Computed values

Compound; Symmetry; Method; V/N [Å3/atom]; measured
rock-salt KCl; Fm-3m; r2SCAN+rVV10; 30.3; volume = 31.08 Å³/atom (298 K, diffraction)